Calculated properties

Within r²SCAN, the (11-20) surface of CoNiCu2 [P3m1] (6.2 Å film) is found to have a net magnetic moment of 0.7 μB per atom. When CeAl (Cmcm) is measured, the saturation moment per atom is 0.8 μB (in a saturating field, 2 K, magnetisation at 140 kOe). CeAl [Cmcm] was studied in PBEsol+SOC, where its net magnetic moment equals 0.2 μB per atom. MgZn2NiO4 [No. 65] was studied in PBEsol, where its net magnetic moment equals 0.2 μB per atom. The (110) face of Hf4ZrCo5 [No. 123] (film thickness 8.8 Å) was studied in PBEsol (remark: doubtful), where its net magnetic moment equals 0.0 μB per atom. The (110) face of HfFePtAl [No. 216] (film thickness 6.6 Å) was studied in HSE06 (remark: doubtful), where its net magnetic moment equals 0.5 μB per atom. Within HSE06, FeSb2F8 [C2/m] is found to have a net magnetic moment of 0.4 μB per atom. Y3TiO6 [R3] was studied in HSE06, where its net magnetic moment equals 0.1 μB per atom. The (010) surface of Fe2C [Pbcm] (7.3 Å film) was studied in HSE06, where its net magnetic moment equals 1.6 μB per atom. Within r²SCAN+D3(BJ), VNbO4 [Pmma] is found to have a net magnetic moment of 0.3 μB per atom. Within HSE12s, a slab cut parallel to the (110) plane of NiFe (slab thickness ca. 10 Å, Miller indices {110} referred to the underlying cubic lattice) is found to have a net magnetic moment of 2.1 μB per atom. The (110) face of Mn3Au4 [No. 139] (film thickness 11.7 Å) was studied in AM05 (remark: not the ground state), where its net magnetic moment equals 1.7 μB per atom. Within PBEsol, orthorhombic yttrium nickelate is found to have a net magnetic moment of 0.2 μB per atom. Within HSE06, the (11-20) face of LiNbO3-type LiUO3 (film thickness 10.8 Å) is found to have a net magnetic moment of 0.2 μB per atom. The (110) face of HfV2O6 [No. 12] (film thickness 6.5 Å) was studied in HSE06, where its net magnetic moment equals 0.2 μB per atom. Within r²SCAN, LiUN2 [No. 141] is found to have a net magnetic moment of 0.2 μB per atom. Within r²SCAN+rVV10, the (100) face of La3Fe2B2N3 [No. 139] (film thickness 7.3 Å) is found to have a net magnetic moment of 0.4 μB per atom. Within HSE03, CoPdNi4B2 [No. 6] is found to have a net magnetic moment of 0.3 μB per atom. CaIrO4 [No. 14] was studied in PBEsol, where its net magnetic moment equals 0.1 μB per atom. Within EV93, the (100) face of Co3Si [No. 139] (film thickness 3.5 Å) is found to have a net magnetic moment of 1.2 μB per atom. Within r²SCAN, the (10-10) face of MnCu4In [No. 186] (film thickness 4.2 Å) is found to have a net magnetic moment of 0.7 μB per atom. Within HSE06, the (110) surface of Co2Ni3 [I4/mmm] (6.9 Å film) (remark: doubtful: the cells may be in different spin or electronic states, so their differences needn't come from the stated change) is found to have a net magnetic moment of 1.3 μB per atom. Within PBEsol, the (11-20) face of BaReF6 [No. 166] (film thickness 7.5 Å) is found to have a net magnetic moment of 0.4 μB per atom. The (110) face of PuRu [No. 221] (film thickness 11.7 Å) was studied in WC (remark: doubtful), where its net magnetic moment equals 2.2 μB per atom. Within HSE06, YCo2P2 [No. 129] is found to have a net magnetic moment of 0.2 μB per atom.